DFT results

When Na2LaBiTe4 (No. 10) is calculated with r²SCAN, the cell length a is 7.915 Å, the unit-cell edge length b is 4.568 Å and the c is 7.976 Å.
When orthorhombic CaGe2O5 is calculated with r²SCAN, the cell length a is 7.323 Å, the unit-cell edge length b is 8.316 Å and the c is 5.734 Å. In experiments on it, a = 7.306, b = 8.268, c = 5.714 Å (single crystal, 298 K, single-crystal X-ray diffraction, on the paper's own axes).
We ran r²SCAN on ordered Mg0.4Cd0.6S0.2Se0.8 (No. 44) and found that its cell length a is 4.251 Å, its unit-cell edge length b is 21.21 Å and its c is 6.007 Å.
When CsAgAu2Se2 (C2/m) is calculated with r²SCAN, the cell length a is 10.17 Å, the unit-cell edge length b is 6.500 Å and the c is 5.882 Å.
When Ag5Cu (No. 123) is calculated with r²SCAN, the cell length a is 2.886 Å and the c is 11.75 Å.
When BiRhBr6 (No. 5) is calculated with HSE06+D3, the cell length a is 6.848 Å, the unit-cell edge length b is 11.87 Å, the c is 6.748 Å, the crystal density is 5.075 g cm⁻³, the avg. NN distance rNN is 2.536 Å and the conventional unit-cell parameter β is 109.3 degrees.
When strontium-site magnesium in Ruddlesden-Popper Sr2TiO4 (1 in 10) is calculated with PBEsol, the cell length a is 3.871 Å, the c is 12.37 Å, the average bond length at the dopant site (9 nearest neighbors) is 2.594 Å and the volume change per atom is -0.944 %.
When niobium-site lutetium in monoclinic YNbO4 (1 in 4) is calculated with r²SCAN, the cell length a is 7.253 Å, the unit-cell edge length b is 10.97 Å, the c is 5.237 Å, the average bond length at the dopant site (4 nearest neighbors) is 2.140 Å and the volume change per atom is 1.826 %.
When zirconium-site tantalum in ZrCu2Sn (No. 194) (1 in 8) is calculated with r²SCAN, the cell length a is 4.290 Å, the c is 8.383 Å, the average bond length at the dopant site (14 nearest neighbors) is 2.969 Å and the volume change per atom is -0.829 %.
We ran r²SCAN on La6RuIr2Rh (No. 146) and found that its cell length a is 7.234 Å and its c is 19.51 Å.
We ran r²SCAN on YRuSn3 (No. 107) and found that its cell length a is 4.696 Å and its c is 11.04 Å.
When WAs2 (No. 12) is calculated with r²SCAN, the cell length a is 9.076 Å, the unit-cell edge length b is 3.349 Å and the c is 7.713 Å. Experimentally, it has a = 9.085, b = 3.318, c = 7.69 Å (powder, X-ray diffraction, on the paper's own axes).
We ran r²SCAN on TiW3 (No. 166) and found that its cell length a is 8.907 Å and its c is 2.766 Å.
When Tb2BiO2 (No. 139) is calculated with PBEsol, the cell length a is 3.848 Å, the c is 13.23 Å, the crystal density is 9.473 g cm⁻³, the avg. NN distance rNN is 2.477 Å and the closest atom–atom distance is 2.223 Å. Experiment gives Tb2BiO2 (I4/mmm) a = 3.896 Å (powder).
When gold-site silver (16-fold site) in Au6Cu7 (No. 166) (1 in 24) is calculated with r²SCAN, the cell length a is 4.950 Å, the c is 26.30 Å, the average bond length at the dopant site (16 nearest neighbors) is 2.895 Å and the volume change per atom is 0.013 %.
When As substituting for S (next to 3 Cd and 1 Mg) in MgCdSSe (Pm) (1 in 8) is calculated with r²SCAN, the cell length a is 5.927 Å, the unit-cell edge length b is 4.183 Å, the c is 8.362 Å, the average bond length at the dopant site (4 nearest neighbors) is 2.584 Å and the volume change per atom is 0.928 %.
When Ni substituting for Pt (site 3 of 3) in Sr2CaPt4Ga3 (C222) (1 in 12) is calculated with PBEsol, the cell length a is 6.019 Å, the unit-cell edge length b is 5.983 Å, the c is 11.27 Å, the average bond length at the dopant site (5 nearest neighbors) is 2.619 Å and the volume change per atom is -0.841 %.
When TiMn2Al (No. 123) is calculated with PBEsol, the cell length a is 4.076 Å and the c is 3.060 Å.
When Zr substituting for Mo in alpha-MoB2 (P6/mmm) (1 in 18) is calculated with r²SCAN, the cell length a is 3.030 Å, the c is 3.327 Å, the average bond length at the dopant site (12 nearest neighbors) is 2.441 Å and the volume change per atom is 0.940 %.
When tellurium-site selenium (site 4 of 4) in TaV3Te8 (No. 187) (1 in 24) is calculated with r2SCAN+D3(BJ), the cell length a is 3.645 Å, the c is 26.91 Å, the average bond length at the dopant site (3 nearest neighbors) is 2.514 Å and the volume change per atom is -0.702 %.
When Sc5FeZn4 (No. 123) is calculated with r²SCAN, the cell length a is 3.258 Å and the c is 16.71 Å.
We ran r²SCAN on titanium-site vanadium in perovskite CaTiO3 (No. 62) (1 in 8) and found that its cell length a is 5.450 Å, its unit-cell edge length b is 7.597 Å, its c is 5.363 Å, its average bond length at the dopant site (6 nearest neighbors) is 1.934 Å and its volume change per atom is -0.341 %.
When Pt2CuIn4 (No. 166) is calculated with r²SCAN, the cell length a is 4.312 Å and the c is 27.12 Å.
When LaSbP2 (No. 8) is calculated with r²SCAN, the cell length a is 11.37 Å, the unit-cell edge length b is 3.999 Å and the c is 4.359 Å.
We ran PBEsol on molybdenum-site antimony (site 3 of 3) in ordered W1.5Mo1.5CrN4 (No. 156) (16.7% Sb) and found that its cell length a is 2.818 Å, its c is 22.75 Å and its volume change per atom is 3.673 %.
When silver-site lead in L1₂-ordered Pt3Ag (1 in 8) is calculated with r²SCAN, the cell length a is 3.987 Å, the average bond length at the dopant site (12 nearest neighbors) is 2.852 Å and the volume change per atom is 1.210 %.
We ran r²SCAN on carbon-site nitrogen (site 2 of 3) in GeSi5C5Sn (No. 143) (1 in 30) and found that its cell length a is 5.675 Å, its c is 5.421 Å, its average bond length at the dopant site (4 nearest neighbors) is 1.958 Å and its volume change per atom is -0.068 %.
We ran r²SCAN on niobium-site tantalum in Ti2NbRuAl4 (No. 47) (1 in 4) and found that its cell length a is 3.943 Å, its unit-cell edge length b is 3.973 Å, its c is 7.901 Å, its average bond length at the dopant site (12 nearest neighbors) is 2.851 Å and its volume change per atom is -0.084 %.
When Pt substituting for Au (next to 4 In and 4 Sb) in Au3In3BiSb2 (P3m1) (1 in 12) is calculated with r²SCAN, the cell length a is 4.639 Å, the c is 12.25 Å, the average bond length at the dopant site (8 nearest neighbors) is 2.835 Å and the volume change per atom is -0.876 %.
When ordered Mg0.5Zn0.5Se (No. 122) is calculated with r²SCAN, the cell length a is 5.816 Å and the c is 11.55 Å.
When cobalt-site scandium in B2 CoGa (1 in 16) is calculated with PBEsol, the cell length a is 2.872 Å, the average bond length at the dopant site (8 nearest neighbors) is 2.624 Å and the volume change per atom is 3.388 %.
When chromium-site cobalt in CrAu5 (No. 65) (1 in 4) is calculated with r²SCAN, the cell length a is 4.121 Å, the unit-cell edge length b is 12.25 Å, the c is 4.062 Å, the average bond length at the dopant site (12 nearest neighbors) is 2.859 Å and the volume change per atom is -0.641 %.